DFT results

laurite (ruthenium(IV) sulfide) (at 9 GPa) was studied in DFT-LDA, where its computed direct gap E_g,dir equals 0.747 eV. Measurements on RuS2 (Pa-3) at ambient pressure find a smallest direct gap of 1.85 eV.
Within r²SCAN, Cu2O [Pn-3m] (+1% biaxial strain in the (110) plane) is found to have a strain energy E_s of 0.325 meV per atom and a mean in-plane stress (negative in compression) of 0.418 GPa.
Within HISS+SOC, Bi4GeSTe6 [P-3m1, no. 164] (remark: doubtful: the gap is so narrow that the bands may be crossed or inverted) is found to have a computed direct gap E_g,dir of 0.056 eV.
Within GGA-PBEsol, dilithium peroxide (LiO) [P42/mnm, no. 136] (+1.6% uniaxial strain along [100]) (remark: without LO-TO splitting) is found to have a highest Γ-point phonon frequency of 879 cm⁻¹. In the lab, unstrained LiO (P63/mmc) shows a highest zone-centre phonon of 790 cm⁻¹ (powder, Raman).
CaO6Ru2 [P-31m, no. 162] was studied in DFT-LDA, where its computed bandgap equals 0.00 eV.
Within r²SCAN, rock-salt RbI [Fm-3m] is found to have a bulk modulus of 11 GPa. Experiment gives it a bulk modulus of 10.6 GPa (300 K).
AgIr7 [P4/mmm, no. 123] (-1.5% biaxial strain in the (110) plane) was studied in WC, where its computed bandgap equals 0.00 eV.
Within TM, Cs2PbSe2O8 [R-3m] is found to have an E_f of -1.31 eV/atom.
Within TM, Al2Hf [P6/mmm, no. 191] is found to have an E_f of -0.36 eV/atom.
Within r²SCAN, Ag3BMg [P63/mmc, no. 194] is found to have a calculated density of 7.606 g/cm3, a mean nearest-neighbor separation of 2.387 Å, a cell length a of 6.354 Å, a c-axis lattice parameter of 4.479 Å and an average nearest-neighbor distance at the 2-coordinate Ag site of 2.303 Å.
AsBaFe2P [I4mm, no. 107] was studied in PET-OMat-S (machine-learned potential), where its bulk modulus equals 77 GPa.
HfIr2Sc2 [P-3m1, no. 164] was studied in GGA-PBEsol, where its elastic stiffness constant C33 equals 185.0 GPa, its elastic stiffness constant C44 equals 69.35 GPa, its intraband plasma frequency ω_p (isotropic average) equals 4.419 eV, its unscreened plasma energy in the basal plane equals 4.265 eV, its intraband plasma energy for polarisation parallel to the c axis equals 4.712 eV and its orientationally averaged ρλ figure of merit equals 13.59 10⁻¹⁶ Ω m².